Simulation summary

According to DFT-PBEsol, tetragonal Hf2Ni2GaBi [P-4m2] has a c33 of 250.2 GPa, a c44 of 69.75 GPa, an isotropic Poisson ratio (VRH) of 0.265, an aggregate compressional wave velocity V_P of 4.519 km s⁻¹, a polycrystalline shear wave velocity of 2.557 km s⁻¹ and a θ_D^el of 323.7 K. At the DFT-r2SCAN level, tetragonal AlCrRh4Ga2 [P4/mmm] (under 6 GPa pressure) shows an average DOS within approximately ±0.4 eV of the Fermi level of 0.445 states/eV per atom and a maximum site-projected spin moment of 3.058 Bohr magnetons. According to PET-OMat-S (machine-learned potential), orthorhombic CoPdZrSi2 [F222] (F222 ordered phase) has a Hill shear modulus of 70.44 GPa, an aggregate Young's modulus Y (VRH) of 184.9 GPa, a highest Γ-point phonon frequency of the simulation cell of 492.0 cm^-1, a total energy with respect to the I-4m2-ordered phase of -17.24 meV/atom, an isotropic Poisson ratio (VRH) of 0.312 and an aggregate compressional wave velocity V_P of 6.060 km s⁻¹. According to DFT-r2SCAN, LaAlF6 [Fm-3m] (+1% uniaxial strain along [110]) has a total energy per atom referenced to zero strain of 0.250 meV/atom and a stress along the uniaxial loading direction (positive for tension) of 0.458 GPa. At the DFT-r2SCAN level, tetragonal MoWO6 [P4mm] (uniaxially strained by -0.8% along [110]) (remark: doubtful) shows an average electron effective mass of 0.26 mₑ. According to rVV10, C18F12 [C2/c] has a bulk modulus B_0 of 12 GPa. At the r²SCAN+D3(BJ) level, triclinic C10H20MgO12 [P-1] (remark: doubtful) shows a direction-averaged hole mass m_h (harmonic mean) of 4.361 mₑ. According to DFT-r2SCAN, tetragonal BaCeMn2O6 [P4/mmm] has a magnetic moment of 0.80 μB per atom. At the SCAN+rVV10 level, Ba2FePbS6 [P4/mmm] (remark: doubtful: it includes the strain energy of another functional's geometry) shows an enthalpy of formation of -1.04 eV/atom. At the DFT-r2SCAN level, GdVO4 [I41/amd] (+1.5% biaxial strain in the (100) plane) shows an average electron effective mass of 1.11 mₑ. According to DFT-r2SCAN, hexagonal Sc2Al [P63/mmc] (+0.5% biaxial strain parallel to (10-10)) has a V/N of 21.4 Å3/atom. According to DFT-r2SCAN, La2Fe2SiGe3 [Pm] has a theoretical bandgap of 0.00 eV. At the r²SCAN+rVV10 level, rammelsbergite (NiAs2) [Pnnm] shows a V/N of 16.1 Å3/atom. Experimentally, it has a volume of 16.29 Å³/atom (diffraction). According to PET-OMat-S (machine-learned potential), Mn3Co5Ni2 [P3m1] has an enthalpy of formation of 0.03 eV/atom. According to PET-OMat-S (machine-learned potential), monoclinic Cr5NiSe8 [P2/m] has a lowest optical phonon frequency at Γ (imaginary shown as negative) of 48.39 cm^-1. At the DFT (LDA) level, tetragonal V2Ni [I4/mmm] shows an average DOS within approximately ±0.2 eV of the Fermi level of 1.724 states/eV per atom and a Fermi velocity averaged over the Fermi surface of 2.030 10⁵ m/s. At the GW (G0W0 from r²SCAN) level, monoclinic Ti5Pt3Ni2Ge5 [C2] shows a theoretical bandgap of 1.05 eV. According to DFT-HSE06, tetragonal Sr2FeAsO6 [I4/m] (ferromagnetic (001) sheets with alternating magnetization) has a theoretical bandgap of 3.29 eV. According to DFT (LDA), triclinic C14H14Cl2ZnN2O [P-1] has a theoretical direct gap E_g,dir of 1.986 eV. According to DFT-HSE06, Y2ReRu2 [Immm] has a V/N of 20.0 Å3/atom. At the SCAN level, InAlO3 [R3c] (-0.5% biaxial strain in the (0001) plane) shows a V/N of 10.1 Å3/atom. At the PET-OMat-S (machine-learned potential) level, baddeleyite-type TaNO shows a V/N of 10.9 Å3/atom. In experiments on it, the volume is 10.66 Å³/atom (diffraction). At the SOGGA level, rhombohedral USn [R-3m] (uniaxially strained by +2.4% along [0001]) shows a V/N of 22.6 Å3/atom. At the AFQMC level, tetragonal MgCdS2 [P-4m2] shows a cohesive energy of the solid of 3.403 eV/atom.